First-principles data

Compound & Space group & Case & Theory & Remark & Result & expt. \\
\hline
Ge3Si3N8 & P-6 & neutral Ge interstitial, 28-atom cell, from the pure elements & PET-OMAD-S (machine-learned potential) & - & formation enthalpy 4.2 eV & - \\
rhombohedral BaTiO3 & R3m & neutral O vacancy, 35-atom cell, from the pure elements & MACE-MPA-0 (machine-learned potential) & - & formation enthalpy 4.8 eV & - \\
W3MoSi8 & P2/m & Hf substituting for W (site 1 of 2), 1 in 6 & r²SCAN & doubtful: it includes the strain energy of another functional's geometry & energy of substitution 0.6 eV & - \\
BeCd2SSe2(010) & No. 44 & 18.4 Å slab & GGA-PBEsol & - & calculated direct gap E_g,dir 1.184 eV & - \\
trigonal lithium niobate & - & - & HSE06@PBE & - & calculated energy gap 5.5 eV & band gap = 4.0 eV (approximate value) \\
indium & - & thin (001)-oriented layer, ~12 Å thick, outermost In replaced by Ag & GGA-PBEsol & - & work function φ 4.2 eV & - \\
Ga4AlAs5 & R3m & (11-20) surface, 8.1 Å film & r²SCAN & - & EA 3.9 eV & - \\
nickel monosilicide(110) & No. 59 & 6.6 Å slab & LDA & - & work function φ 5.0 eV & NiSi (Pnma): work function = 4.82 eV \\
orthorhombic calcium chloride(010) & No. 58 & 16.2 Å slab & r²SCAN+D3(BJ) & - & IP 8.1 eV & - \\
zinc-blende CdTe & F-43m & (110) surface, 11.5 Å film & GGA-PBEsol & - & surface energy γ 0.3 J/m^2 & - \\
chalcopyrite silver gallium sulfide(110) & No. 122 & 4.1 Å slab & PET-OMAD-S (machine-learned potential) & - & surface energy γ 0.4 J/m^2 & - \\
wurtzite zinc telluride(11-20) & No. 186 & 6.4 Å slab & HSE06@PBE & - & calculated direct gap E_g,dir 3.085 eV & ZnTe (P63mc): optical gap = 3.13 eV (nanostructure, 1.5 nm, (11-20) face, UV-Vis absorption) \\
CaMg2AsN & C2/m & - & GGA-PBE & doubtful & average high-frequency dielectric constant 7.217; n_avg (long-wavelength limit, mean over directions) 2.687 & - \\
Li2AgAl & F-43m & (110) surface, 6.6 Å film & GGA-PBEsol & - & surface energy γ 1.0 J/m^2 & - \\
Al2PAs(11-20) & No. 160 & 9.9 Å slab & GGA-PBEsol & - & EA 4.7 eV & - \\
Ag3Sb & Pmm2 & Zn substituting for Ag (site 3 of 3), 16.7% Zn & rSCAN & - & average DOS within approximately ±0.4 eV of the Fermi level 0.314 states/eV per atom & - \\
W3Mo2(100) & No. 12 & 12.8 Å slab & revPBE & - & average DOS within approximately ±0.2 eV of the Fermi level 0.729 states/eV per atom & - \\
CaSc2CO2 & No. 139 & neutral Ca monovacancy, 30-atom host supercell & GGA-PBE & doubtful & M_tot per cell 0.222 μ_B; largest on-site spin moment 0.034 μ_B & - \\
Cu2Ag2SO & No. 35 & - & GGA-PBE & - & volume per atom 19 Å^3/atom & - \\
YScInN3 & No. 156 & neutral Sc monovacancy, 24-atom host supercell & HSE & - & calculated largest gap near E_F 1.280 eV; calculated E_LUMO − E_HOMO 0.000 eV; M_tot per cell 2.999 μ_B; largest on-site spin moment 0.380 μ_B & - \\
KNaSbNbO6 & No. 216 & - & SevenNet-0 (machine-learned potential) & - & Debye temperature derived from elastic moduli 643.7 K & - \\
Zr3CN & No. 161 & - & GGA-PBE & - & average DOS within approximately ±0.4 eV of the Fermi level 0.621 states/eV per atom & - \\
GaAl5As6 & No. 8 & Pb at the Al position (site 4 of 5), 6.67% Pb-doped & r²SCAN & - & length of lattice vector a 14.98 Å; b 4.038 Å; c-axis lattice parameter 9.634 Å; mean dopant–neighbour distance over the 4 closest atoms 2.751 Å; change in cell volume per atom 2.295 % & - \\
Si4CGe3 & Pm & neutral Si vacancy (site 1 of 8), 32-atom cell, from the pure elements & PW91 & doubtful: it includes the strain energy of another functional's geometry & formation enthalpy 1.4 eV & - \\